formula; symmetry; case; expt.; theory; remark; result
GeSiTi2; C2/m, monoclinic; -; -; PBEsol; -; cell volume per atom 14.9 Å³/atom
H2O6P2Zr; P-3m1, trigonal; free-standing 2D crystal, 2 layers; -; PBEsol; -; calculated band gap E_g 3.97 eV
(100)-oriented CoPtSi2 surface; Pmn21, orthorhombic; 10.3 Å film; -; PW91; -; density of electronic states g(E) within roughly 0.2 eV on either side of the Fermi level 0.379 states/eV per atom
alpha-SeSn; Pnma, orthorhombic; free-standing 2D crystal, 3 layers; SeSn (orthorhombic (GeS-type, Pnma)): ionisation energy = 4.92 eV ((100) face, XPS secondary cut-off); r²SCAN; -; ionization energy 4.62 eV
GeSeTh; I4/mmm, tetragonal; Bi at the Ge position (Bi_Ge), 1 in 10; -; PBEsol; -; density of electronic states g(E) within roughly 0.4 eV on either side of the Fermi level 0.253 states/eV per atom
AgSbSeTe; P3m1; (11-20) surface, 4.2 Å film; -; PBE; -; specific surface energy 0.06 J/m2
AsB6N3P2; P31m, trigonal; -; -; GFN1-xTB (tight binding); -; CBM effective mass 0.65 m_e
(11-20)-oriented Cd2SSe surface; R3m, rhombohedral; 6.3 Å film; -; PBE+D3(BJ); -; calculated band gap E_g 1.71 eV
(010)-oriented As2GaIn4Sb3 surface; Cm, monoclinic; 8.9 Å film; -; PBEsol+D3; -; calculated band gap E_g 0.92 eV
CuAu-ordered GaInSb2; -; -; Ga0.5In0.5Sb (alloy, F-43m): band gap = 0.43 eV; PBE; -; calculated band gap E_g 0.00 eV
(0001)-oriented β-Ge3N4 surface; P63/m, hexagonal; 7.7 Å film; -; MACE-MPA-0 (machine-learned potential); -; specific surface energy 1.77 J/m2
GeN4SiZn2; Pc, monoclinic; -; -; PBE; -; cell volume per atom 11.1 Å³/atom
(010)-oriented NbO4W surface; Cmmm, orthorhombic; 10.6 Å film; -; PBEsol; -; specific surface energy 1.35 J/m2
fluorite CaF2; -; neutral interstitial O (O_i), 48-atom cell; undoped CaF2 (Fm-3m): band gap = 12.0 eV (298 K); PBE; -; "calculated largest eigenvalue gap in the neighborhood of the Fermi level 4.999 eV; calculated gap between the highest occupied and lowest unoccupied levels 1.251 eV"
CHfN2Ti2; I4/mmm, tetragonal; -; -; PET-OMat-S (machine-learned potential); -; formation energy per atom -1.47 eV per atom
CNNb2; P3m1, trigonal; -; -; PBE; -; cell volume per atom 13.7 Å³/atom
WMo; Cmmm; (100) surface, 4.7 Å film; -; PBE; -; work function φ 4.12 eV
B3GaIn2N3P3; P31m, trigonal; -; -; PBE; -; highest Γ-point phonon frequency of the simulation cell 873.0 cm-1
(11-20)-oriented Ge2SiSn surface; P3m1, trigonal; 8.2 Å film, hydrogen-capped; -; r²SCAN; -; electron affinity χ 3.36 eV
(110)-oriented HLi4N surface; I41/a, tetragonal; 8.5 Å film; -; PBEsol; -; electron affinity χ 1.62 eV
(110)-oriented α-Ta surface; -; 18.5 Å film; Ta (bcc, Im-3m): mean surface energy = 2.8 J/m²; optB88-vdW; doubtful: it includes the strain energy of another functional's geometry; specific surface energy 2.55 J/m2
chalcopyrite CuGaSe2; -; neutral Se vacancy (V_Se), 32-atom cell; -; PBEsol; -; "average outward relaxation of the first-neighbor shell around the defect 0.063 Å; maximum atomic displacement in the host lattice 0.640 Å"
(010)-oriented SiSn surface; Cm, monoclinic; 8.4 Å film, hydrogen-capped; -; r²SCAN; -; calculated band gap E_g 1.20 eV
Mn2P; P-62m, hexagonal; -; ordered moment = 1.68 μB (hexagonal, for Mn, 4.2 K, Mn II site); LDA; -; "density of electronic states g(E) within roughly 0.4 eV on either side of the Fermi level 0.985 states/eV per atom; spin polarization ratio near the Fermi energy 18.49 %; max. atomic spin moment m_s 2.440 μ_B"
FeMn; Pm-3m, cubic; -; -; MS2; -; magnetization M 3.01 μB/atom
HfZrCl8; P1; S substituting for Cl (site 4 of 4), 1 in 24; -; PBEsol; -; "total spin magnetic moment of the cell 1 μ_B; max. atomic spin moment m_s 0.820 μ_B"
antifluorite BBe2; Fm-3m, cubic; neutral B vacancy (V_B), 48-atom cell, Be-rich; -; MS2; doubtful: it includes the strain energy of another functional's geometry; defect formation enthalpy ΔH_f 0.43 eV
(010)-oriented As2HfMo surface; Imm2, orthorhombic; 3.5 Å film; -; r²SCAN; doubtful: the gap is so narrow that the bands may be crossed or inverted; calculated band gap E_g 0.11 eV
Hf2S4Se2Zr; C2/m, monoclinic; -; -; r2SCAN+D3(BJ); -; formation energy per atom -1.78 eV per atom
Al4MoTi; Amm2, orthorhombic; neutral Ti vacancy (V_Ti), under -1% of biaxial strain in the (010) plane (on the ordered crystal's own axes), 36-atom cell, from the pure elements; -; AM05; doubtful: it includes the strain energy of another functional's geometry; defect formation enthalpy ΔH_f 2.02 eV
Ge2N2O; Cmc21; -; -; PBE0@PBE; -; calculated band gap E_g 5.07 eV
(100)-oriented Cu6Zn surface; C2/m, monoclinic; 15.4 Å film; -; PBEsol; -; work function φ 4.67 eV